Simulation summary

At the GGA-PBE level, a (10$\bar{1}$0)-oriented In$_2$BiTe$_3$ surface [P$\bar{3}$m1, trigonal] (3.8 Å thick film) (remark: doubtful) shows a DOS near E$_F$ (about ±0.2 eV) of 0.435 states/eV per atom. As measured, HCdOCl (P63mc) has a formation enthalpy of -498 kJ/mol (powder, 298 K, observed value from the National Bureau of Standards thermochemical tables). According to r²SCAN, HCdOCl [P6$_3$mc, hexagonal] has a formation enthalpy of -1.29 eV/atom. According to MACE-MPA-0+D3(BJ) (machine-learned potential), ordered ZnTe$_{0.5}$S$_{0.5}$ [P$\bar{4}$m2, tetragonal] has a volume of 23.8 Å^3/atom. According to PET-OMAD-S (machine-learned potential), NbWSi$_4$ [C2/m, monoclinic] has a volume of 13.9 Å^3/atom. At the GGA-PBE level, the (10-10) surface of δ′-NbN [P63/mmc] (5.1 Å film) shows a DOS near E$_F$ (about ±0.2 eV) of 0.779 states/eV per atom. At the rigid-ion Morse (force field) level, the (0001) surface of ilmenite-type MgGeO3 [R-3] (9.2 Å film) shows an E$_{surf}$ of 1.23 J m⁻². According to GGA-PBE, ordered Zr$_{0.5}$Ti$_{0.5}$N [P4/mmm, tetragonal] has an a-axis lattice constant of 3.149 Å, a lattice constant c of 4.449 Å, a ρ$_{calc}$ of 6.288 g/cm^3, an average nearest-neighbor distance of 2.225 Å and a shortest interatomic distance d$_{min}$ of 2.225 Å. According to GGA-PBEsol, a neutral P vacancy (next to 4 In) in In3GaP3Sb [Pm] (32-atom cell) (remark: doubtful) has a total spin moment per cell of 0.302 μB and a largest atomic spin magnetic moment of 0.029 μB. At the MS2 level, a (110)-oriented chalcopyrite CdGeAs$_2$ surface (8.4 Å thick film) shows a valence band maximum below the vacuum level of 5.10 eV. At the PW91 level, a neutral Si-on-Ge antisite defect (next to 1 Ge, 1 Si and 2 Sn) in SnSi$_2$Ge$_3$ [Cm, monoclinic] (36-atom supercell, elemental reference states) (remark: doubtful: it includes the strain energy of another functional's geometry) shows a formation enthalpy of 0.03 eV. At the r²SCAN level, a (10$\bar{1}$0)-oriented Al$_2$Cu surface [P$\bar{3}$m1, trigonal] (7.4 Å thick film) (remark: doubtful) shows a DOS near E$_F$ (about ±0.2 eV) of 0.286 states/eV per atom. At the GGA-PBEsol level, ordered GeTe$_{0.75}$S$_{0.25}$ [Pm$\bar{3}$m, cubic] shows a formation enthalpy of -0.08 eV/atom. At the GGA-PBE level, Ba$_2$SrCo$_3$O$_6$ [C2, monoclinic] shows a DOS near E$_F$ (about ±0.4 eV) of 0.556 states/eV per atom, a degree of spin polarisation around E$_F$ of -69.55 % and a largest atomic spin magnetic moment of 2.393 μB. According to B3LYP, the (001) surface of YSc2N3 [Cmcm] (7.0 Å film) has a CBM depth below vacuum of 2.12 eV. According to GGA-PBEsol, the (11-20) surface of wurtzite GaAs [P63mc] (8.0 Å film) has an average nearest-neighbor distance of 2.436 Å, a distance between the top and bottom atomic planes of the slab of 6.464 Å and a shortest interatomic distance d$_{min}$ of 2.419 Å. At the HSE06@PBE level, a slab cut parallel to the (110) plane of InSb (thickness ~12 Å, P replacing the outermost Sb atoms) shows a valence band maximum below the vacuum level of 5.02 eV.